{"formula": "tetragonal TaP", "sg": "I4_1md", "case": "+1.6% equibiaxial strain in (001), other strain components zero", "xc": "r2SCAN", "remark": "without LO-TO splitting", "maximum zone-center phonon frequency (no LO-TO splitting) [cm^-1]": 398, "experiment": "unstrained TaP (non-centrosymmetric body-centred tetragonal (NbAs type), I41md): highest zone-centre phonon 410.9 cm⁻¹ (single crystal, 300 K, polarized micro-Raman)"}
{"formula": "InBr2", "sg": "C2/m", "xc": "HSE06+D3", "remark": "without LO-TO splitting", "maximum zone-center phonon frequency (no LO-TO splitting) [cm^-1]": 247}
{"formula": "Cu2InGaTe4", "sg": "I-4", "case": "+2.25% biaxial strain in the (110) plane, other dimensions held", "xc": "MACE-MPA-0 (machine-learned potential)", "remark": "without LO-TO splitting", "maximum zone-center phonon frequency (no LO-TO splitting) [cm^-1]": 167}
{"formula": "tetragonal FePt2Cd", "sg": "P4/mmm", "xc": "PBEsol", "remark": "without LO-TO splitting", "maximum zone-center phonon frequency (no LO-TO splitting) [cm^-1]": 260}